First-principles data

B1 F4 Hg1 (C2/m) by r2SCAN, on the structure from HSE06 -> electronic contribution to the dielectric constant (r2SCAN) 2.39
ThHg3 (P63/mmc) by DFT-PBEsol -> cell volume per atom 24.0 Å³ per atom; vs experiment: volume = 23.94 Å³/atom (diffraction)
O3 Pb2 (R-3) by r2SCAN with independent particles and r2SCAN's gap, where absorption reaches 1 per μm (remark: by direct transitions alone, 0.36 eV above the indirect gap) -> threshold energy hν for an absorption coefficient of 1 per micron 2.39 eV
Cl3 Li1 Sn1 (R3c) by r2SCAN+rVV10 -> ΔE_f -1.56 eV atom⁻¹
Ti2Ga2C (P63/mmc) by DFT-PBEsol -> cell volume per atom 14.5 Å³ per atom
C1 La2 N2 O2 (P-3m1) by DFT (r2SCAN) -> ΔE_f -2.33 eV atom⁻¹
In2 Na5 S2 (Cmcm) by r2SCAN+rVV10 -> width of the hyperbolic energy window 0.95 eV, C*_ab 1, L* colour parameter 80, colour coordinate a* 0.00, CIELAB b* 1, minimum principal-axis plasma energy ħω_p,min 0.01 eV
Bi3 K1 Zn3 (Pm-3n) by a learned potential, on a structure that the potential relaxed and DFT didn't -> equilibrium volume V_0 from ML force field relaxation only (no DFT relaxation) 32.24 Å³ per atom, ΔE_f with both energy and relaxation from an ML potential instead of DFT -0.026 eV atom⁻¹, MLIP energy above competing phases (MLIP-relaxed structure, no DFT relaxation) 126 meV atom⁻¹
B2 C1 Th1 (Pmma) by phonons alone in PBEsol, at 300 K -> electronic mean free path ℓ at T = 300 K 14.8 nm
BPS4 (I222) by DFT (r2SCAN) -> cell volume per atom 23.8 Å³ per atom; vs experiment: volume = 22.15 Å³/atom (diffraction)
Ba15 Be4 O12 Te7 (R-3m) by DFT (r2SCAN) -> ΔE_f -2.56 eV atom⁻¹
Ba1 N6 (P63/m) by DFT (r2SCAN) -> spectral width of the transparent region above the lowest plasmon frequency 8.45 eV, width of the hyperbolic energy window 0.29 eV, C*_ab 92, L* colour parameter 74, colour coordinate a* 17, CIELAB b* 90